Formula	Symmetry	System	Functional	Remark	Result	measured
Pd4Au3Al	I4/mmm	neutral Au vacancy (next to 4 Au and 8 Pd), 32-atom cell	PBEsol	-	DOS within ~0.4 eV of EF 0.464 states/eV per atom	-
tetragonal CoPdNi4	P4mm, No. 99	-	PBEsol	-	polycrystalline transverse sound velocity 3.217 km/s; θD^el 478.5 K	-
Fr2Ni3S4	Fmmm	(110) surface, 10.1 Å film	r2SCAN+rVV10	-	highest spin magnetic moment among all atomic sites 0.728 μB	-
monoclinic PtPd3As	C2/m, No. 12	-	N12	-	DOS within ~0.4 eV of EF 0.489 states/eV per atom	-
hexagonal Nb2CuAl3	P63/mmc, No. 194	-	HISS	-	DOS within ~0.4 eV of EF 0.185 states/eV per atom; VRH shear modulus G 130.7 GPa; Young's modulus E in the Hill approximation 311.6 GPa; elastic stiffness constant C11 335.6 GPa; elastic stiffness constant C12 68.59 GPa; elastic stiffness constant C13 85.90 GPa	-
Mg2SiO4	Fd-3m	Te substituting for Mg, 1 in 8	BEEF-vdW	doubtful: it includes the strain energy of another functional's geometry	substitutional energy 7.88 eV	-
rosiaite-type manganese antimonate	-	-	PBEsol	-	highest spin magnetic moment among all atomic sites 4.357 μB	MnSb2O6 (trigonal chiral P321): ordered moment 4.6 μB (for Mn, 2.6 K, neutron powder diffraction)
(10-10) hexagonal ScAuIn surface	P63/mmc, No. 194	film thickness 16.5 Å	r2SCAN	-	E_surf 1.33 J/m²	-
Be3Mn4Si3O12S	P-43n	-	HSE06	not the ground state	mean atomic volume 12.4 Å3/atom	volume 12.14 Å³/atom (diffraction)
rhombohedral Ge2O3	R-3, No. 148	-	rev-vdW-DF2	-	Γ-point frequency of the computational cell's topmost phonon branch 668.1 cm⁻¹; optical transition energy (median) 7.117 eV; harmonic mean of the directional hole effective masses 0.902 m₀	-
monoclinic In3Al4As5Sb2	Cm, No. 8	neutral Sb-on-As antisite defect (Sb(As)) (site 4 of 5), pure-element reservoirs, 42-atom supercell	PET-MAD-S 1.6 (machine-learned potential)	-	defect formation energy 0.57 eV	-
HfNb2B4	Immm	neutral B vacancy (3-fold site), 35-atom cell	r2SCAN	-	average outward displacement of the defect's nearest neighbors 0.100 Å; maximum host-atom displacement 0.103 Å	-